First-principles data

PBE run on NdMg7 (space group P4/mmm) finished: modulus of rigidity = 23 GPa, Young's modulus (Y) = 57 GPa
r²SCAN run on BaNiGe3 (space group I4mm) finished: bulk modulus K = 77 GPa
r2SCAN+rVV10 run on Tl3HgBr5 (space group I4/mcm) finished: ΔH_f = -0.81 eV atom⁻¹
PBE run on KPt2S3 (space group R-3m, #166) finished: V/N = 24.1 Å³ per atom; vs measured: volume = 22.63 Å³/atom (diffraction)
r2SCAN+D4 run on AuI2Br (space group P-1) finished: lattice energy = 144.5 kJ mol⁻¹
r2SCAN+rVV10 run on Cs5Pd2Pb10 (space group Amm2, #38), NM calculation finished: ΔH_f = -0.27 eV atom⁻¹
HSE06, changed by as much as spin-orbit coupling changes PBE's run on Mg2ZrI6 (space group P3m1, #156), gap: HSE06, wavelength: 589, thickness: 500 finished: computed band gap with SOC = 1.12 eV
r²SCAN run on CaFeVO5 (space group Pbam, #55) finished: computed electronic band gap = 1.18 eV
r2SCAN fit to orders, Monte Carlo run on MgCr2Te4 (space group Fd-3m, #227) finished: Curie temperature T_C by total-energy mapping = 177 K
r²SCAN run on KPt2Zn3 (space group P6/mmm, #191) finished: ΔH_f = -0.42 eV atom⁻¹
PBEsol run on NaRu2As2 (space group Pnma, #62) finished: ΔH_f = -0.26 eV atom⁻¹
r2SCAN+rVV10 run on LiCuO2 (space group Cmcm) finished: net spin moment = 0.00 Bohr magnetons per atom
r2SCAN+U run on La2TiVO6 (space group R-3, #148) finished: largest atom-resolved magnetic moment = 2.02 μ_B, magnetization = 0.00 T, min(E_non-FM) − E_FM = -18 meV per magnetic atom
r²SCAN run on Ba2CuOsO6 (space group I4/mmm, #139) finished: theoretical density = 7.78 g/cm³, energy above the lowest-energy combination of other phases = 10 meV atom⁻¹, crystal binding energy relative to isolated atoms = 5.26 eV atom⁻¹, DOS at the Fermi level = 0.60 per eV per atom
r²SCAN run on CaO6 (space group Fddd, #70) finished: largest atom-resolved magnetic moment = 0.31 μ_B, magnetization = 0.00 T, min(E_non-FM) − E_FM = -1 meV per magnetic atom
r²SCAN run on RbGdPt6Be2 (space group P6/mmm) finished: V/N = 21.0 Å³ per atom
r²SCAN run on BaMg4Si3 (space group P4/mmm) finished: V/N = 22.8 Å³ per atom; vs measured: volume = 22.90 Å³/atom (293 K, diffraction)
r²SCAN run on Li2AgAs (space group P63mc, #186) finished: V/N = 16.6 Å³ per atom
r²SCAN run on LuCo2 (space group I41/amd) finished: ΔH_f = -0.20 eV atom⁻¹
r2SCAN+U run on orthorhombic perovskite SmFeO3 finished: ΔH_f = -2.84 eV atom⁻¹; vs measured: formation enthalpy = -1355 kJ/mol, or -2.809 eV/atom (298.15 K, solid-state electrochemical cells and DSC)
r²SCAN run on TaSn2 (space group Fddd) finished: theoretical density = 10.36 g/cm³, energy above the lowest-energy combination of other phases = 47 meV atom⁻¹, crystal binding energy relative to isolated atoms = 4.82 eV atom⁻¹, DOS at the Fermi level = 0.51 per eV per atom
PBE run on La2Ir3Si2 (space group Amm2, #38) finished: V/N = 20.3 Å³ per atom
PBE run on β-LiAlH4 finished: V/N = 8.9 Å³ per atom; vs measured: LiAlH4 (P21/c): volume = 11.47 Å³/atom (diffraction)
PBE+U run on Li2Mn3O7 (space group C2/m, #12) finished: ΔH_f = -1.88 eV atom⁻¹